crystal, symmetry, case, observed, method, remark, result
ZnCdAl₄Se₈, C2, -, -, PBEsol+D3, -, formation energy -0.80 eV/atom
Lu₂Pt₂BiSb, R3m, "(112̄0) face, 9.2 Å thick film", -, GGA-PBEsol, -, calculated band gap 0.00 eV
wurtzite MgTe, -, "neutral Mg-on-Te antisite defect, (0001)-oriented, in-plane biaxial strain of -0.5%, supercell size 36 atoms", -, GGA-PBE, -, mean outward shift of the defect site's first shell of neighbours 0.147 Å; largest shift of a host atom 0.466 Å
Mg₁₀InAs, Amm2, -, -, GGA-PBE, -, density of states within about 0.4 eV of the Fermi level 0.401 states/eV per atom
CdZn₃SeS₂Te, Pmm2, -, -, GGA-PBE, -, volume 24.7 Å³/atom
H2CdO2, P-3m1, -, H2CdO2 (Cm): volume = 9.85 Å³/atom (diffraction), SevenNet-0+D3(BJ) (machine-learned potential), -, volume 10.1 Å³/atom
Al₃GaTe₂SeS, -, two-dimensional crystal, -, PBE+D3, doubtful: it includes the strain energy of another functional's geometry, formation energy -0.50 eV/atom
Al₅AsSb₄, R3m, "(112̄0) face, 8.6 Å thick film", -, r²SCAN+D3(BJ), -, ionization energy 5.18 eV
CdHgSeTe, P3m1, "neutral Hg-on-Se antisite defect, 36-atom supercell, referenced to the pure elements", -, PET-OMat-S+D3(BJ) (machine-learned potential), -, formation energy 2.48 eV
ThCr2Si2-type BaRu₂As₂, I4/mmm, "(101) face, 3.9 Å thick film", -, r²SCAN, doubtful: it includes the strain energy of another functional's geometry, surface energy 1.30 J/m2
InGa₃N₄, P3m1, "Sn dopant on a Ga site (site 3 of 3), doped with 16.7% tin", -, r²SCAN, -, calculated gap between filled and empty levels 0.000 eV
Cu2TlSe2, I4/mmm, "(101) surface, 11.0 Å film", -, r²SCAN, doubtful: it includes the strain energy of another functional's geometry, surface energy 0.36 J/m2
W₃Mo₅N₈, Pm, "neutral interstitial O, calculated in a cell of 32 atoms", -, r²SCAN, -, density of states within about 0.4 eV of the Fermi level 0.366 states/eV per atom
GaInO3, R3, -, "GaInO3 (β-Ga2O3 type, C2/m): band gap = 3.3 eV (approximate)", HSEsol, -, calculated band gap 3.22 eV
MoIr, P-6m2, "(11-20) surface, 6.8 Å film", -, PET-OMAD-S (machine-learned potential), -, surface energy 3.08 J/m2
Sc2InGaO6, R3, -, -, GGA-PBE, doubtful: it includes the strain energy of another functional's geometry, energy of mixing from ScInO3 and ScGaO3 in the R32 structure -0.448 meV/atom
SnGe₂SiO₈, Cmm2, -, -, r²SCAN, -, bulk modulus 252 GPa
TaW₃GeSi₇, Cm, "neutral W vacancy (site 2 of 3), 36-atom supercell, referenced to the pure elements", -, DFT-LDA, doubtful: it includes the strain energy of another functional's geometry, formation energy 3.54 eV
InP, -, "(10-10) film, about 10 Å thick", -, GGA-PBEsol, -, density of states within about 0.2 eV of the Fermi level 0.482 states/eV per atom
Mo₂SSe₃, C2/m, "two-dimensional crystal, 2 monolayers", -, DFT-LDA, -, electron affinity 4.14 eV
Mn₃Sn, P6₃/mmc, "(0001) face, 8.5 Å thick film", -, GGA-PBEsol, -, net magnetic moment 1.61 μB/atom
In₂GaAs₃, P3m1, "neutral As vacancy (next to 3 Ga and 1 In), 24-atom supercell, referenced to the pure elements", -, r²SCAN, -, formation energy 2.94 eV
ScInN₂, P4/mmm, "neutral Sc vacancy, calculated in a cell of 32 atoms", -, GGA-PBEsol, "doubtful: the moment doesn't fit the electron count, so bands are partly filled on this k-mesh", net spin moment of the cell 2.198 μB; largest spin moment on one atom 0.277 μB
KAgIn2Se2, P-3m1, "(11-20) surface, 8.1 Å film", -, GGA-PBE, -, mean distance to the nearest neighbour 2.787 Å; distance between the film's outermost nuclei 7.121 Å; shortest distance between two atoms 2.640 Å
Hf₃ZrN₄, Pm3̄m, -, -, GGA-PBEsol, -, formation energy -1.97 eV/atom
Nb₃B₂, P4/mbm, "Ta dopant on a Nb site (6-fold site), substitution level 1/18", -, r²SCAN, -, density of states within about 0.4 eV of the Fermi level 0.300 states/eV per atom
ZnSn₃O₄, -, two-dimensional crystal, -, HSE06@PBE, -, calculated band gap 3.46 eV
KFe₂As₂, I4/mmm, "(101) face, 7.1 Å thick film", "bulk KFe2As2 (I4/mmm): band gap = 0 eV (a metal, no gap)", AM05, -, calculated band gap 0.00 eV
SnGeSi4O12, C2, -, -, optB88-vdW, -, mean electron effective mass 0.62 m_e
InSbGaAl₂As₅, Cm, -, -, PW91, -, mean electron effective mass 0.22 m_e
Zr₃CN₂, I4/mmm, "O dopant on a N site, substitution level 1/10", -, GGA-PBEsol, -, density of states within about 0.4 eV of the Fermi level 0.256 states/eV per atom
Sn2GeSi, R3m, "(11-20) surface, 4.3 Å film, hydrogen-capped", -, GGA-PBEsol, -, electron affinity 3.22 eV